Calculated properties

crystal, space group, system, theory, remark, result, experimental value
Ge2Si, "P3m1, No. 156", "indium atom occupying a germanium lattice site (InGe) (site 6 of 8), 12.5% In", WC, doubtful, total magnetic moment per cell 0.064 μ_B; maximum spin magnetic moment on a single atom 0.018 μ_B, -
GaAs (110), -, 16.3 Å film, optB88-vdW, -, valence band maximum below the vacuum level 5.0 eV, "ionisation energy 5.4 eV (single crystal, (110) face, cleaved surface, photoelectric yield spectra)"
TiLaO3, "R-3c, No. 167", -, WC, -, atomic volume 12 Å³ per atom, TiLaO3 (Pm-3m): volume 12.05 Å³/atom (diffraction)
rutile SnO2 (110), -, 16.8 Å film, GGA-PBEsol, -, valence band maximum below the vacuum level 7.4 eV, "SnO2 (rutile, P42/mnm): ionisation energy 8.5 eV"
NiPtSi2 (010), "Pmc21, No. 26", 17.4 Å film, r2SCAN+rVV10, -, electron work function 4.8 eV, -
Li2GeO3, Cmc21, "(100) surface, 9.6 Å film", HSE06@PBE, -, valence band maximum below the vacuum level 7.5 eV, -
BaSrHfTiO6, F-43m, -, GGA-PBE, doubtful: the cell and its end members may not have kept one structure, mixing enthalpy with respect to Fm-3m BaSrTi2O6 and Fm-3m BaSrHf2O6 2.658 meV/atom, -
VWTa2O8, "P2/m, No. 10", -, DFT-LDA, -, density of states within about 0.4 eV of the Fermi energy 0.515 states/eV per atom; spin polarisation near the Fermi level 26.43 %; maximum spin magnetic moment on a single atom 1.163 μ_B, -
rock-salt AlN (001), -, 10.1 Å film, MEAM (force field), -, γ_surf 1.6 J/m2, -
Hf2Zr3N5, Immm, -, GGA-PBEsol, -, density of states within about 0.2 eV of the Fermi energy 0.292 states/eV per atom, -
Ta2Si, "I4/mcm, No. 140", "neutral missing tantalum atom (VTa), 24-atom cell, Ta-rich", PET-MAD-S 1.6 (machine-learned potential), -, energy of formation 3.0 eV, -
GaB2AsSb2, P3m1, "Zn at the B position (next to 3 As and 1 Sb), 1/8 substitution", GGA-PBEsol, -, density of states within about 0.4 eV of the Fermi energy 0.094 states/eV per atom, -